Y3Sc2BN6 (P3m1)
functional: PET-OMat-S (machine-learned potential)
lowest zone-center optical phonon frequency (negative if imaginary): -499.3 1/cm

Ga4HfGeSi2O14 (Cm)
functional: rSCAN
remark: doubtful
mh* (harmonic average over directions): 2.007 m_e

CSi3O8 (Cmmm)
functional: revTPSS
average electron effective mass: 0.48 m_e

IrO2 (P4_2/mnm)
functional: r2SCAN
average DOS within approximately ±0.2 eV of the Fermi level: 0.464 states/eV per atom

Hf3ZrN4 (C2/m), -3% axial strain in the [010] direction
functional: r2SCAN
longest center-to-vertex distance in the N coordination polyhedron: 2.331 Å
mean ε_trans: 0.872 %

PbTe (Fm-3m), P = 4 GPa
functional: PBEsol
Hill-averaged Poisson ratio: 0.280
longitudinal sound velocity vl (polycrystalline): 3.426 km/s
transverse acoustic velocity vT in polycrystalline form: 1.894 km/s
Debye temperature from elastic wave velocities: 200.0 K
lab value: PbTe (Fm-3m) at ambient pressure: Poisson's ratio 0.256 (isotropic average of measured elastic constants), Debye temperature 136 K (from elastic constants, ultrasonic wave velocity); PbTe (NaCl type, Fm-3m) at ambient pressure: transverse speed of sound 1600 m/s; PbTe (rock-salt, Fm-3m) at ambient pressure: longitudinal speed of sound 2910 m/s (ultrasonic)

NaMgCoF6 (C2)
functional: PBE+U
average volume per atom: 12.2 A^3/atom

ZrTiN2I2 (Pmm2), -0.8% axial strain in the [100] direction
functional: optB88-vdW
average volume per atom: 22.9 A^3/atom

InGa2PAs2 (P3m1)
functional: PBEsol
lattice parameter along the a axis: 4.045 Å
c-axis length: 9.980 Å
D_calc: 5.109 g/cm3
average nearest-neighbor distance: 2.438 Å

Ca2TiSnO6 (P4/mmm)
functional: BLYP
mh* (harmonic average over directions): 1.116 m_e

Ta2O5 (Pmmn), +3% axial strain in the [001] direction
functional: HSE06@PBE
calculated electronic band gap: 4.40 eV
lab value: Ta2O5 (phase not stated): band gap 4.0 eV (n-type)

MnVFeO4 (C2/c)
functional: PBE+U
highest spin moment of any atom: 3.900 μ_B

InVP2I2 (P-6m2)
functional: revPBE
average DOS within approximately ±0.2 eV of the Fermi level: 0.457 states/eV per atom

β-CuI (P-3m1)
functional: GW (G0W0@PBE)
calculated electronic band gap: 2.63 eV
lab value: CuI (sphalerite, F-43m): band gap 2.95 eV (298 K, direct)

Sc2Ge2Te5 (P-3m1)
functional: LDA
calculated minimum direct band gap: 0.798 eV

Ba2BiNbO6 (P4/mmm)
functional: MACE-MPA-0 (machine-learned potential)
remark: without LO-TO splitting
highest-frequency Γ mode without LO–TO splitting: 672 1/cm

MgSn3Zn2O6 (P3m1)
functional: HSE06@PBE
calculated electronic band gap: 2.02 eV

spinel CoRh2O4
functional: PBEsol
average volume per atom: 10.7 A^3/atom

matlockite-type SrFCl (P4/nmm)
functional: PBEsol
average volume per atom: 19.3 A^3/atom
lab value: volume 19.74 Å³/atom (diffraction)

tiemannite (HgSe)
functional: PBEsol
longitudinal sound velocity vl (polycrystalline): 2.966 km/s
transverse acoustic velocity vT in polycrystalline form: 1.331 km/s
Debye temperature from elastic wave velocities: 145.4 K
lab value: Debye temperature 151 K (from elastic constants, 10 MHz pulse-echo elastic constants)

ZrTi3Si2Ge2 (Pmm2)
functional: PET-OMat-S (machine-learned potential)
remark: without LO-TO splitting
highest-frequency Γ mode without LO–TO splitting: 343 1/cm

TaMoN2 (P-6m2), P = 4 GPa
functional: PBE
(V − V0)/V0: -1.172 %

fcc Ti
functional: r2SCAN
average DOS within approximately ±0.2 eV of the Fermi level: 1.557 states/eV per atom
mean Fermi speed: 3.506 10⁵ m/s
arithmetic mean of the Voigt and Reuss shear moduli: 38.99 GPa
Young's modulus (Voigt–Reuss–Hill average): 104.8 GPa
C11: 134.7 GPa
C12: 99.71 GPa
lab value: Ti (P63/mmc): shear modulus 44.8 GPa (99.0% Ti); Ti (alpha, P63/mmc): Young's modulus 105 GPa (polycrystal)

Co4GeSi3 (R3), +1.5% biaxial strain in the (0001) plane, other dimensions held
functional: GFN1-xTB (tight binding)
strain-induced change in total energy: 6.573 meV per atom
average in-plane normal stress (+ tensile, − compressive): 5.750 GPa